FePt₄Pd₄ intermetallic (I4/mmm, tetragonal) by DFT-r2SCAN -> atomic volume 14.9 A^3/atom
Sn₂GeTeSe₃ (Cm, monoclinic) by PET-OMAD-S (machine-learned potential) -> atomic volume 26.1 A^3/atom
Zr₈In₄AlGa₃ intermetallic (I4/mmm, tetragonal) by PET-MAD-S 1.6 (machine-learned potential) -> atomic volume 20.4 A^3/atom
Hf₃AlN (hafnium aluminum nitride) (Cmcm, orthorhombic) by DFT (LDA) -> atomic volume 15.9 A^3/atom
La₃Pt₂NiZnSn₂ (Amm2, orthorhombic) by DFT-r2SCAN -> atomic volume 22.7 A^3/atom
Pb₄Sn₄S₄TeSe₃ (Cm, monoclinic) by PET-OMat-S (machine-learned potential) (remark: doubtful: the cells may differ in a second way, such as a distortion that only some of them made, so their differences needn't come from the stated change) -> atomic volume 28.3 A^3/atom
Zn₄S₃Te (I-42m, tetragonal) by SevenNet-l3i5 (machine-learned potential) -> atomic volume 22.4 A^3/atom
Ti₃PdNi₃P₄ (titanium palladium nickel phosphide) (Pm, monoclinic) by DFT-r2SCAN -> atomic volume 13.6 A^3/atom
lithium orthoniobate (Li₃NbO₄) (Pmn2₁, orthorhombic) by SevenNet-0 (machine-learned potential) -> atomic volume 11.9 A^3/atom [experimental value: Li3NbO4 (C2/m): volume = 9.39 Å³/atom (20 K, diffraction)]
Zn₃Cd₅Te₈ (zinc cadmium telluride) (P1, triclinic) by DFT-PBEsol -> atomic volume 37.3 A^3/atom
K₂Sb₂STe₂Se (P1, triclinic) by DFT-r2SCAN -> atomic volume 36.6 A^3/atom
LaRu₂SiAs (I4mm, tetragonal) by PET-OMAD-S (machine-learned potential) -> atomic volume 17.8 A^3/atom